Simulation summary

RbAu3Te2 (P-3m1) by PBEsol (remark: without LO-TO splitting) → highest Γ-point phonon frequency 207 cm⁻¹
Al3GaAsSb3 (P3m1, No. 156), +1.2% uniaxial strain along [0001] by PBEsol+D3(BJ) (remark: without LO-TO splitting) → highest Γ-point phonon frequency 355 cm⁻¹
FeTiO3 (Amm2, No. 38) by HISS (remark: without LO-TO splitting) → highest Γ-point phonon frequency 702 cm⁻¹; vs measured: FeTiO3 (ilmenite, R-3): highest zone-centre phonon 681.7 cm⁻¹ (300 K, Raman spectroscopy)
In4P2AsSb (P3m1, No. 156), -3% biaxial strain in the (0001) plane by GFN1-xTB (tight binding) (remark: without LO-TO splitting) → highest Γ-point phonon frequency 349 cm⁻¹
GaBNP (Pmc2_1, No. 26) by r2SCAN (remark: without LO-TO splitting) → highest Γ-point phonon frequency 859 cm⁻¹
ordered Na0.5K0.5F (R-3m, No. 166) by PBEsol (remark: without LO-TO splitting) → highest Γ-point phonon frequency 282 cm⁻¹
NaCl-type tin(II) sulfide by PBEsol (remark: without LO-TO splitting) → highest Γ-point phonon frequency 37 cm⁻¹
Zn4NiY (R3m, No. 160), on the lattice of YPdZn4 by r2SCAN (remark: without LO-TO splitting) → highest Γ-point phonon frequency 247 cm⁻¹
Nb2O5 (C2/m), +0.8% uniaxial strain along [100] by PBEsol (remark: without LO-TO splitting) → highest Γ-point phonon frequency 949 cm⁻¹; vs measured: unstrained Nb2O5 (N, C2/m): highest zone-centre phonon 995 cm⁻¹ (298 K)
MgCd3SeTe3 (P3m1), -0.75% uniaxial strain along [11-20] by PET-MAD-S 1.6 (machine-learned potential) (remark: without LO-TO splitting) → highest Γ-point phonon frequency 269 cm⁻¹
In2AgAuO4 (P-6m2, No. 187), at 4 GPa by HISS (remark: without LO-TO splitting) → highest Γ-point phonon frequency 723 cm⁻¹
NiMgP (P-6m2, No. 187) by optB88-vdW (remark: without LO-TO splitting) → highest Γ-point phonon frequency 395 cm⁻¹
strontium iodide (R-3m, No. 166) by rev-vdW-DF2 (remark: without LO-TO splitting) → highest Γ-point phonon frequency 134 cm⁻¹
TlSbTeO6 (P312, No. 149), +1% biaxial strain in the (0001) plane by r2SCAN (remark: without LO-TO splitting) → highest Γ-point phonon frequency 664 cm⁻¹
WSi (P4/nmm, No. 129) by HSE06 (remark: without LO-TO splitting) → highest Γ-point phonon frequency 400 cm⁻¹
NiNa2Sr2O2Se2 (I4/mmm, No. 139) by PET-OMat-S (machine-learned potential) (remark: without LO-TO splitting) → highest Γ-point phonon frequency 417 cm⁻¹